First-principles data

Within r2SCAN, trigonal ordered Mg₀.₅Zn₀.₅S₀.₇₅Se₀.₂₅ [P3m1] is found to have a lattice constant a of 3.964 Å, a length of lattice vector c of 12.91 Å, a ρ of 3.352 g/cm3, a mean nearest-neighbour (NN) spacing of 2.380 Å, a shortest bond length from Zn to its first coordination sphere of 2.334 Å and a maximum first-shell bond length around zinc of 2.447 Å.
Ba3SrNb2O9 [P-3m1] (+1.2% biaxial strain in the (0001) plane) was studied in r2SCAN, where its lattice constant a equals 6.029 Å, its length of lattice vector c equals 7.531 Å, its ρ equals 5.809 g/cm3, its mean nearest-neighbour (NN) spacing equals 2.181 Å, its shortest bond length from Nb to its first coordination sphere equals 1.897 Å and its maximum first-shell bond length around niobium equals 1.897 Å.
Within r2SCAN, rhombohedral ordered ScSe₀.₅S₀.₅ [R3m] is found to have a lattice constant a of 3.684 Å, a length of lattice vector c of 19.41 Å, a ρ of 4.388 g/cm3, a mean nearest-neighbour (NN) spacing of 2.609 Å and an average distance d_avg from Sc to the 6 nearest atoms of 2.676 Å.
Within PBEsol, AgSeO3 [P21/m] is found to have a lattice constant a of 5.216 Å, a b of 7.054 Å, a length of lattice vector c of 6.744 Å, a ρ of 6.417 g/cm3, a mean nearest-neighbour (NN) spacing of 1.883 Å and a conventional unit-cell parameter β of 101.6 °.
rhombohedral ordered Cd₀.₆Mg₀.₄Se [R3m] was studied in HSE06, where its lattice constant a equals 4.294 Å, its length of lattice vector c equals 52.51 Å, its ρ equals 4.638 g/cm3, its mean nearest-neighbour (NN) spacing equals 2.615 Å, its shortest bond length from Mg to its first coordination sphere equals 2.576 Å and its maximum first-shell bond length around magnesium equals 2.605 Å.
tetragonal Ag₄TiTe₄ [I-42m] ((110) in-plane biaxial strain of -3%) was studied in r2SCAN, where its lattice constant a equals 6.455 Å, its length of lattice vector c equals 12.33 Å, its ρ equals 6.408 g/cm3, its mean nearest-neighbour (NN) spacing equals 2.700 Å, its shortest bond length from Te to its first coordination sphere equals 2.656 Å and its maximum first-shell bond length around tellurium equals 2.845 Å.
Within r2SCAN, trigonal GaSiO₃ [P-31m] is found to have a lattice constant a of 4.656 Å, a length of lattice vector c of 6.082 Å, a ρ of 4.241 g/cm3 and a mean nearest-neighbour (NN) spacing of 1.802 Å.
rhombohedral SrB₂PtO₆ [R-3] was studied in r2SCAN, where its lattice constant a equals 4.860 Å, its length of lattice vector c equals 16.91 Å, its ρ equals 5.767 g/cm3, its mean nearest-neighbour (NN) spacing equals 1.553 Å, its shortest bond length from Sr to its first coordination sphere equals 2.511 Å and its maximum first-shell bond length around strontium equals 2.511 Å.
Within HSE06, orthorhombic SrZnO₂ (strontium zincate) [Pnma] (8 GPa) is found to have a lattice constant a of 5.674 Å, a b of 3.277 Å, a length of lattice vector c of 11.02 Å, a ρ of 6.000 g/cm3 and a mean nearest-neighbour (NN) spacing of 2.078 Å. Measurements on SrZnO2 (Pnma) find a = 5.84, b = 3.35, c = 11.37 Å (diffraction, on the paper's own axes).
Within HSE06, monoclinic SrCa₄CdSe₆ [C2/m] is found to have a lattice constant a of 7.274 Å, a b of 12.71 Å, a length of lattice vector c of 7.270 Å, a ρ of 4.359 g/cm3, a mean nearest-neighbour (NN) spacing of 2.919 Å and a conventional unit-cell parameter β of 109.0 °.
Within HSE06, high-pressure clinoenstatite (magnesium metasilicate) [C2/c] is found to have a lattice constant a of 9.425 Å, a b of 8.852 Å, a length of lattice vector c of 5.009 Å, a ρ of 3.276 g/cm3, a mean nearest-neighbour (NN) spacing of 1.696 Å and a conventional unit-cell parameter β of 103.1 °. Measurements on MgSiO3 (enstatite, Pbca) find a density of 3.209 g/cm³ (298 K, specific gravity).
trigonal Pt₃Ag₂Cu [P-3m1] (-2% strain applied along the [11-20] axis) was studied in r2SCAN, where its lattice constant a equals 2.771 Å, its length of lattice vector c equals 13.82 Å, its ρ equals 15.85 g/cm3, its mean nearest-neighbour (NN) spacing equals 2.669 Å, its shortest bond length from Pt to its first coordination sphere equals 2.625 Å and its maximum first-shell bond length around platinum equals 2.893 Å.
B2 RuAl [Pm-3m] was studied in r2SCAN, where its lattice constant a equals 2.982 Å, its ρ equals 8.021 g/cm3, its mean nearest-neighbour (NN) spacing equals 2.582 Å, its shortest bond length from Ru to its first coordination sphere equals 2.582 Å and its maximum first-shell bond length around ruthenium equals 2.582 Å. When RuAl (Pm-3m) is measured, a = 2.992 Å (diffraction) and the density is 7.95 g/cm³ (B2).
Mg5Zn2O7 [I4/mmm] (at 2.5 GPa) was studied in r2SCAN, where its lattice constant a equals 2.972 Å, its length of lattice vector c equals 29.38 Å, its ρ equals 4.660 g/cm3, its mean nearest-neighbour (NN) spacing equals 2.089 Å, its shortest bond length from Zn to its first coordination sphere equals 2.102 Å and its maximum first-shell bond length around zinc equals 2.124 Å.
Within r2SCAN, cubic MgRh₂ [Fd-3m] is found to have a lattice constant a of 7.238 Å, a ρ of 8.060 g/cm3 and a mean nearest-neighbour (NN) spacing of 2.706 Å.
PbSi7C2Ge6 [Imm2] was studied in r2SCAN, where its lattice constant a equals 7.381 Å, its b equals 7.571 Å, its length of lattice vector c equals 10.83 Å, its ρ equals 4.738 g/cm3, its mean nearest-neighbour (NN) spacing equals 2.197 Å and its shortest bond length from Si to its first coordination sphere equals 1.978 Å.